Simulation summary

Within r2SCAN, of the electrons alone, Hg1 Li2 O2 (I4/mmm) is found to have an optical birefringence of 0.148 and an optical refractive index of 2.130.
Cs3TaTe4 (I-43m) was studied in HSE06 with spin-orbit coupling, where its calculated energy band gap equals 2.05 eV.
Within r2SCAN, 2H-LiTaSe2 is found to have a ρ of 7.97 g/cc and a cohesive energy of the solid of 4.80 eV atom⁻¹.
Within r2SCAN, Mn2Pt2Si (I4/mmm) is found to have a ρ of 12.14 g/cc, a formation energy with respect to competing phases of 244 meV per atom, a cohesive energy of the solid of 4.96 eV atom⁻¹ and a DOS at E_F of 0.31 per eV per atom.
Ge2 N2 O1 (Cmc21) (temperature: 300, mass of: Ge, mass: 232.0) was studied in Boltzmann equation in r2SCAN, with Ge's mass set to 232, where its relative coherence contribution to the lattice thermal conductivity at 300 K (BTE, r2SCAN, one element's mass changed) equals 0.0 %, its four-phonon scattering fraction for heat-carrying modes at 300 K from the Boltzmann transport equation with r2SCAN and an altered atomic mass for one element equals 6 % and its phonon mean free path at 50% cumulative lattice thermal conductivity at 300 K (BTE, r2SCAN, one element's mass changed) equals 351.6 nm.
Within PBE, Ca1 Ga1 Ir1 (Pnma) is found to have a formation energy of -0.60 eV atom⁻¹.
As2 Cs1 Ir2 (I4/mmm) was studied in r2SCAN+rVV10, where its flat-surface solar absorptance equals 64 %, its middle principal plasma frequency normalised by the highest equals 1 and its volume-normalized absorption cross-section of a small spherical particle in water, averaged over λ = 400–700 nm equals 12.0 μm² per μm³.
Within r2SCAN, Ca5P8 (C2/m) is found to have an electron DOS mass of 1.25 m0, a m*_e along the lightest axis of 0.37 m0, a maximum directional electron effective mass of 2.89 m0, a CB to CB+1 separation ΔE at the CBM k-point of 0.66 eV, a hole density-of-states effective mass of 1.44 m0 and a m_h* along the lightest direction of 0.48 m0.
rock-salt MgS was studied in PBEsol, Reuss's bound at 300 K, where its Reuss lower bound on the bulk modulus at T = 300 K from GGA-PBEsol equals 74 GPa. In experiments on MgS (Fm-3m), the bulk modulus is 78.9 GPa (powder, high-pressure equation of state).
Na2 Se2 Sr1 (P-3m1) was studied in PBEsol, where its formation energy equals -1.44 eV atom⁻¹.
Nd8 O19 Se9 Ti8 (P4/mmm) was studied in r2SCAN, where its atomic volume equals 17.0 A^3/atom.
Within r2SCAN+rVV10, F1 In1 Se1 (C2/m) is found to have a total magnetic moment per atom of 0.00 Bohr magnetons per atom.